First-principles data

According to DFT-r2SCAN, trigonal Zr9C2N4 (#165) has a volume of 14.8 Å³/atom. According to DFT-r2SCAN, tetragonal Sc2FeInC (#123) has a volume of 16.3 Å³/atom. At the r²SCAN+U+rVV10 level, trigonal RbMgCrCl6 (#149) shows a volume of 27.6 Å³/atom. According to DFT-r2SCAN, trigonal Li6CaCeO6 (#163) has a volume of 11.1 Å³/atom. At the DFT-r2SCAN level, monoclinic Y(SeO3)F (#11) shows a volume of 16.7 Å³/atom. At the DFT-r2SCAN level, tetragonal NbNi9Al2 (#123) shows a volume of 11.3 Å³/atom. At the DFT-r2SCAN level, Sm2SiO4Te (P21/c) shows a volume of 16.8 Å³/atom. Experimentally, it has a volume of 16.62 Å³/atom (diffraction). At the DFT-r2SCAN level, Mg2Pd2InGa (Pmc21) shows a volume of 17.7 Å³/atom.